Ta3N5, (001) film, about 10 Å thick, with Nb for the outermost Ta / DFT-PBEsol / conduction band minimum below the vacuum level 3.47 eV
(0 1 0)-oriented Cd4SSeTe2 surface (Cm), d_slab = 6.6 Å / DFT-PBEsol / conduction band minimum below the vacuum level 4.00 eV
BiSbS3 (Cm), isolated sheet, 1L / PBE+D3(BJ) (remark: doubtful) / conduction band minimum below the vacuum level 5.07 eV
ZrO2 (P42/nmc), (100) surface, 7.2 Å film / DFT-PBEsol / conduction band minimum below the vacuum level 2.45 eV; vs expt.: ZrO2 (phase not stated): electron affinity 2.07 eV
(11-20)-oriented Mg2CdZnS4 surface (P3m1), d_slab = 6.0 Å / RPBE / conduction band minimum below the vacuum level 2.98 eV
(0 1 0)-oriented In2GaSb2As surface (Cm), d_slab = 6.7 Å / DFT-PBE / conduction band minimum below the vacuum level 4.36 eV
(1 1 1)-oriented Si surface, 9.4 Å slab, dangling bonds saturated with H / DFT-r2SCAN / conduction band minimum below the vacuum level 3.64 eV
beta-Ga2O3 (C2/m), (100) surface, 18.2 Å film / rSCAN / conduction band minimum below the vacuum level 4.92 eV; vs expt.: electron affinity 4 eV (single crystal, (100) face, photoemission spectroscopy)
Sb4P3I3, isolated sheet / HSE06@PBE (remark: doubtful) / conduction band minimum below the vacuum level 4.48 eV
(10-10)-oriented wurtzite GaAs surface (P6_3mc), d_slab = 6.9 Å / DFT (LDA) / conduction band minimum below the vacuum level 4.11 eV; vs expt.: GaAs (F-43m): electron affinity 4.05 eV
(0 1 0)-oriented InGaAl2P4 surface (Cm), d_slab = 5.9 Å / DFT-r2SCAN / conduction band minimum below the vacuum level 4.95 eV
CdGeN2 (P3m1), (11-20) surface, 9.9 Å film / DFT-PBEsol / conduction band minimum below the vacuum level 4.88 eV
(1 0 0)-oriented ordered Cd0.2Hg0.8Se surface (I-4m2), d_slab = 6.6 Å / AM05 / conduction band minimum below the vacuum level 4.35 eV
ordered InSe0.5S0.5, isolated sheet / optB86b-vdW / conduction band minimum below the vacuum level 4.53 eV
wurtzite InAs (P63mc), (10-10) surface, 3.7 Å film / WC / conduction band minimum below the vacuum level 3.55 eV; vs expt.: InAs (F-43m): electron affinity 4.9 eV (300 K)
1T-HfSe2 (P-3m1), sheet, 4 layers / PBE+D3(BJ) / conduction band minimum below the vacuum level 5.08 eV